Computed values

Experiment gives Fe2NiGa (Fm-3m) a volume of 12.07 Å³/atom (diffraction). r²SCAN gives Fe$_2$NiGa inverse Heusler alloy a volume of 12 Å³ per atom.
PBEsol predicts that MnCoZn4 in P4/mmm (-3% uniaxial strain along [100]) has a net magnetic moment of 0.5 μB per atom.
PBEsol predicts that Ga$_2$Te$_3$ in I4$_1$md, tetragonal (-1.5% biaxial strain in the (001) plane) has a computed smallest direct gap of 0.937 eV.
MACE-MPA-0 (machine-learned potential) gives R-phase BiFeO$_3$ (-1.5% uniaxial strain along [0001], other dimensions held) an energy relative to the unstrained cell of 1.172 meV/atom and a uniaxial stress, positive in tension of -1.978 GPa.
r²SCAN predicts that InGaAl2Sb3As in Cm has a bulk modulus of 62 GPa.
GAM gives CdHgZn$_2$Se$_4$ in I$\bar{4}$, tetragonal a formation energy of -0.4 eV per atom.
r²SCAN gives ScGaAlN$_3$ in Imm2, orthorhombic (-3% biaxial strain in the (001) plane, other dimensions held) a mean distance to the nearest neighbour of 2.030 Å, a shortest distance from N to its first shell of neighbours of 1.993 Å and a longest distance from N to its first shell of neighbours of 2.172 Å.
r²SCAN gives Sr$_3$AlO in Pm$\bar{3}$m, cubic a volume of 28 Å³ per atom.
HSE06 predicts that PbSi$_7$C$_2$Ge$_6$ in Imm2, orthorhombic has a formation energy of 0.4 eV per atom.
PBEsol predicts that PtRh in P$\bar{6}$m2, hexagonal has a lowest optical phonon at the zone centre (negative if imaginary) of 93.66 cm⁻¹, a resistivity from phonons at 300 K (in the basal plane) of 16.14 μΩ cm, a resistivity from phonons at 300 K (along c) of 14.04 μΩ cm, an electron-phonon coupling constant λ of 0.709 and an electrons' mean free path at 300 K of 3.026 nm.
HSE06 gives Ca$_2$Au$_2$PSb in P3m1, trigonal (remark: without LO-TO splitting) a highest zone-center phonon frequency of 218 cm⁻¹.
HSE06 gives Er2Ni2Sn in Immm (on the lattice of Y2Ni2Sn) a net magnetic moment of 1.2 μB per atom.
HSE06 gives TaV$_2$C in Cmcm, orthorhombic a density of states within about 0.2 eV of the Fermi level of 0.255 states/eV per atom, a shear modulus (Hill average) of 176.8 GPa, a Young's modulus (Hill average) of 439.0 GPa, a Poisson's ratio (Hill average) of 0.242, a longitudinal speed of sound in a polycrystal of 7.028 km/s and a transverse speed of sound in a polycrystal of 4.101 km/s.
PET-OMAD-S (machine-learned potential) predicts that rutile SnO$_2$ in P4$_2$/mnm, tetragonal (+4.5% shear strain between [001] and [110]) has an energy relative to the unstrained cell of 6.709 meV/atom and a shear stress of 3.959 GPa.
HSE06 gives MgTiIrTl in F$\bar{4}$3m, cubic a computed smallest direct gap of 1.430 eV.
optB88-vdW predicts that Hf3TiO8 in Immm (on the lattice of Hf3SiO8) has a computed smallest direct gap of 2.690 eV.
r²SCAN predicts that MgCdZn2S4 in Amm2 has a static dielectric constant of 8.
r²SCAN predicts that CoNiCuAl$_3$ in P3m1, trigonal (-0.8% biaxial strain in the (11-20) plane) has a lattice constant a of 4.042 Å, a lattice constant c of 4.978 Å, a density of 6.141 g/cm³, a mean distance to the nearest neighbour of 2.439 Å, a shortest distance from Co to its first shell of neighbours of 2.454 Å and a longest distance from Co to its first shell of neighbours of 2.859 Å.
PET-OMat-S (machine-learned potential) gives Li$_2$Ga$_2$SeTe$_3$ in C2, monoclinic a volume of 29 Å³ per atom.
r²SCAN gives Cu2HgPbTe4 in I-42m a lowest optical phonon at the zone centre (negative if imaginary) of 36.13 cm⁻¹.
Experimentally, unstrained CuSbS2 (orthorhombic chalcostibite, Pnma) has a smallest direct gap of 1.41 eV (powder, UV-VIS-NIR diffuse reflectance). HSE06 predicts that chalcostibite CuSbS2 in Pnma (-0.8% biaxial strain in the (001) plane) has a computed smallest direct gap of 1.783 eV, an energy relative to the unstrained cell of 0.816 meV/atom and a mean in-plane stress, positive in tension of -0.796 GPa.
r2SCAN+rVV10 predicts that Sc$_3$GaO in Pm$\bar{3}$m, cubic (on the lattice of Sc3FeO) has a computed band gap of 0.0 eV.
HSE06 gives Cs$_2$CoClF$_5$ in I4mm, tetragonal a largest spin moment on one atom of 0.987 μB.
optB88-vdW predicts that LaCd$_2$ in Fd$\bar{3}$m, cubic has a volume of 26 Å³ per atom.